First-principles data

* tetragonal Sc3IrZn2 intermetallic [#139]: r2SCAN meta-GGA mean atomic volume 17.7 Å^3/atom
* Ni3Au4 [I4/mmm], +2.4% uniaxial strain along [100], other dimensions held: r2SCAN meta-GGA total magnetic moment per atom 0.21 μ_B/atom
* Sr2CrTaO6 [Fm-3m], spins alternating (001) planes: DFT (PBEsol) mean atomic volume 12.1 Å^3/atom
* tetragonal TiW2Al2 intermetallic [#127]: HSE06 hybrid DFT C33 348.0 GPa, C44 146.4 GPa, polycrystalline Poisson's ratio ν (Hill average) 0.234, longitudinal sound velocity v_l (polycrystalline) 6.023 km s⁻¹, polycrystalline shear wave velocity 3.549 km s⁻¹, Debye characteristic temperature from elastic data 472.0 K
* WTeO6 [Cmmm], +1.6% biaxial strain in the (100) plane, other dimensions held: r2SCAN meta-GGA average nearest-neighbor distance 1.909 Å, distance from oxygen to the closest atom in its first coordination shell 1.888 Å, maximum first-shell O–neighbour separation r_max 1.931 Å
* tetragonal Ru12Al2Ga intermetallic [#87]: PBEsol+DMFT largest long-lived d-shell local moment in the paramagnetic state 0.195 μ_B, max. d-shell μ_inst 1.578 μ_B, quasi-particle mass in units of the bare band mass 1.262
* monoclinic PtTaF6 (platinum tantalum fluoride) [#12], (100) plane strained biaxially by -3.6%: r²SCAN+rVV10 mean atomic volume 14.3 Å^3/atom
* orthorhombic Mg6Pd8ZnCd intermetallic [#65]: r2SCAN meta-GGA ΔE_f -0.68 eV/atom
* La4PdAg3 [Pmm2], -0.75% biaxial strain in the (001) plane: SevenNet-l3i5 (machine-learned potential) mean atomic volume 28.1 Å^3/atom
* rhombohedral PtIn2GeO6 [#146], uniaxial strain ε = +3.6% along [0001]: vdW-DF2 mean atomic volume 14.1 Å^3/atom
* tetragonal ordered Si0.5Sn0.5 [#82], (001) plane strained biaxially by -1.6%: GLLB-SC directional harmonic mean hole mass ⟨1/m_h*⟩⁻¹ 0.137 m0
* rhombohedral GeBi2Se2Te2 [#166], P = 6 GPa: r²SCAN+rVV10 (remark: doubtful) average DOS within approximately ±0.2 eV of the Fermi level 0.378 states/eV per atom
* L12 CoPt3: HSE06 hybrid DFT C44 117.9 GPa, largest atomic spin magnetic moment 2.502 μ_B, polycrystalline Poisson's ratio ν (Hill average) 0.336, longitudinal sound velocity v_l (polycrystalline) 4.255 km s⁻¹, polycrystalline shear wave velocity 2.114 km s⁻¹, Debye characteristic temperature from elastic data 288.8 K [experiment: C44 = 102 GPa (L12 ordered (Cu3Au type), single crystal, 300 K, inelastic neutron scattering), ordered moment = 1.64 μB (Cu3Au type, for Co, atomically ordered)]
* orthorhombic K2TlPO4 [#44], (001) plane strained biaxially by +0.75%: HSE06 hybrid DFT maximum first-shell O–neighbour separation r_max 1.553 Å, perpendicular strain ε_⊥ along the (001) normal -0.432 %
* orthorhombic Sr2InBi5 intermetallic [#65]: r2SCAN meta-GGA lattice constant a 9.735 Å, b lattice parameter 10.27 Å, lattice constant c 5.075 Å, ρ 8.742 g cm⁻³, average nearest-neighbor distance 3.490 Å, distance from strontium to the closest atom in its first coordination shell 3.517 Å
* fcc metallic silver, (111) plane strained biaxially by +0.75%: r2SCAN meta-GGA (remark: doubtful: the k-mesh, or the interpolation on it, may be too coarse) lattice constant a 4.116 Å, ρ 10.28 g cm⁻³, average nearest-neighbor distance 2.897 Å, distance from silver to the closest atom in its first coordination shell 2.897 Å, perpendicular strain ε_⊥ along the (111) normal -0.673 % [experiment: unstrained Ag (cubic close-packed, Fm-3m): density = 10.5 g/cm³; unstrained Ag (fcc, Fm-3m): a = 4.09 Å (300 K, derived from recommended density)]